Calculated properties

DD-RSH-CAM gives hexagonal RbKSc2S4 (P-6m2, No. 187) a calculated bandgap energy of 3.45 eV.

DFT-LDA gives GaB2NSb2 (P3m1) a calculated bandgap energy of 0.00 eV.

TM gives orthorhombic lutetium sulfide (Pnma, No. 62) (-2% axial strain in the [001] direction) a calculated bandgap energy of 0.69 eV. Experiment gives unstrained Lu2S3 (R-3c) a band gap of 3.2 eV.

HLE17 predicts that tetragonal U3Si2C2 (I4/mmm, No. 139) has a calculated bandgap energy of 0.00 eV.

HSE gives cubic perovskite LaCuO3 (at a pressure of 8 GPa) a calculated bandgap energy of 0.00 eV.

r²SCAN+rVV10 predicts that trigonal Hf2Zr2SSe7 (P3m1, No. 156) (+3% biaxial strain parallel to (0001)) has a calculated bandgap energy of 0.77 eV.

HSEsol predicts that rhombohedral Pd2Te3 (R-3m, No. 166) has a calculated bandgap energy of 0.00 eV.

HSE12s predicts that tetragonal CuAuSn (I4/mmm, No. 139) (+2% biaxial strain parallel to (001)) has a calculated bandgap energy of 0.00 eV.

HSE predicts that rhombohedral Pt2Ge3Se5 (R-3m, No. 166) (at a pressure of 6 GPa) has a calculated bandgap energy of 0.00 eV.

PBEsol+DMFT gives FeSbP (Pmn21) (on the lattice of RuSbP) a calculated bandgap energy of 0.00 eV.

PBEsol+DMFT predicts that tetragonal MnCuZn6 (P4/mmm, No. 123) has a calculated bandgap energy of 0.00 eV.

r²SCAN predicts that orthorhombic ZrWCr4 (Pmma, No. 51) has a calculated bandgap energy of 0.00 eV.